DFT results

Compound; Symmetry; Functional; Result; measured
CaIr4In2Sn4; I-42m; hybrid DFT (HSE06); "calculated minimum vertical gap between the valence and conduction bands 0.45 eV; calculated Eg^SOC 0.00 eV"; -
CaPd6Si4; P-6m2; DFT (r2SCAN); "real relative permittivity (n² − k²) at 633 nm -1.2; imaginary permittivity ε″ at 633 nm 14"; -
ThSe2Cl2; C2/m; r²SCAN+rVV10; "shortest Se–Se bond length 2.37 angstrom; shortest Th–Cl bond length 2.78 angstrom"; -
C18H6F18N2; P-1; r²SCAN+rVV10; atomic volume 10 A^3/atom; volume 11.07 Å³/atom (100 K, diffraction)
ScPt6Cu; P4/mmm; DFT (r2SCAN); "⟨q_Bader⟩(Sc) 1.72 e; ⟨q_Bader⟩(Pt) -0.37 e; ⟨q_Bader⟩(Cu) 0.48 e"; -
LaWFe11; Imm2; DFT (r2SCAN); "electron occupation of the 3d subshell per iron atom 6.7; barycentre of the filled part of the Fe 3d band referenced to the Fermi energy -2.50 eV"; -
TiF3; C2/c; r²SCAN+U; "DOS effective mass md* of the conduction band 2.5 mₑ; effective density of states at the conduction band edge at 300 K 1e+20 cm⁻³; ΔE to next CB (same spin) 0.36 eV; energy separation to the opposite-spin conduction band minimum 0.69 eV; hole effective mass 15 mₑ; hole DOS mass mdh 14 mₑ"; -
RbLiCrTe3; P2_1/m; hybrid DFT (HSE06); calculated Eg 0.0 eV; -
zircon-type SmAsO4; -; DFT (r2SCAN); B0 135 GPa; -
Cu5Ag; Pmmm; DFT (r2SCAN); "electron occupation of the 3d subshell per copper atom 9.8; barycentre of the filled part of the Cu 3d band referenced to the Fermi energy -2.89 eV; electron occupation of the 4d subshell per silver atom 9.8; barycentre of the filled part of the Ag 4d band referenced to the Fermi energy -5.26 eV"; -
hübnerite (MnWO4); -; r²SCAN+U; "mean atoms-in-molecules (AIM) basin volume for Mn 9.7 Å3; mean atoms-in-molecules (AIM) basin volume for W 8.9 Å3; mean atoms-in-molecules (AIM) basin volume for O 12.7 Å3"; -
In2AlCrO6; R3; r²SCAN+U; E_form -2.4 eV atom⁻¹; -
La2Ni3ZnP4; P-4m2; DFT (r2SCAN); "interband ε2 at 3 eV 14; interband ε2 at 5 eV 12"; -
CaZnPb; P6_3/mmc; hybrid DFT (HSE06); calculated Eg^SOC 0.00 eV; -
MgHf; P4/nmm; DFT (r2SCAN); "single-crystal elastic constant C11 169 GPa; single-crystal elastic constant C12 2.0 GPa; single-crystal elastic constant C13 33.9 GPa; single-crystal elastic constant C33 108 GPa; single-crystal elastic constant C44 57.9 GPa; single-crystal elastic constant C66 10.0 GPa"; -
Ba4Sc3UO12; Im-3m; DFT (r2SCAN); density of states at the Fermi energy 0.67 per eV per atom; -